1. Mo2NbVSe8 [No. 25]: HSE12s total magnetic moment per atom 0.2 μB/atom
2. Fe6CN2 [No. 162], at 20 GPa: rSCAN total magnetic moment per atom 1.1 μB/atom
3. AgCr4MnSe8 [F-43m]: HSE06 hybrid DFT total magnetic moment per atom 1.1 μB/atom
4. Sc2MnNiO6 [P21/c]: r2SCAN meta-GGA total magnetic moment per atom 0.5 μB/atom
5. FeCoPdNi [P2/m]: r2SCAN meta-GGA total magnetic moment per atom 1.5 μB/atom [experiment: Fe0.25Co0.25Ni0.25Pd0.25 (alloy, Fm-3m): saturation moment per atom 1.458 μB (50 K, isothermal magnetization curve)]
6. VSn4 [No. 121], uniaxial strain ε = -1% along [100]: r2SCAN meta-GGA total magnetic moment per atom 0.0 μB/atom
7. MnFe15 [Pm-3m]: AM05 total magnetic moment per atom 2.1 μB/atom
8. NbTaTi2O8 [C222]: r2SCAN meta-GGA total magnetic moment per atom 0.1 μB/atom
9. Mn4NiC2As [P-6m2]: r2SCAN+rVV10 total magnetic moment per atom 1.4 μB/atom
10. Ti2FeIr2PdZnGa [No. 24], uniaxial strain ε = +2.4% along [100]: vdW-DF2 total magnetic moment per atom 0.0 μB/atom
11. MnFePdNi9 [No. 99]: WC total magnetic moment per atom 1.0 μB/atom
12. FeCr2S4 [Fd-3m], +1% uniaxial strain along [001]: HSE06 hybrid DFT total magnetic moment per atom 0.3 μB/atom [experiment: FeCr2S4 (Fd-3m): net moment 0.269 μB/atom (at 4.2 K, by magnetometry, on a single crystal)]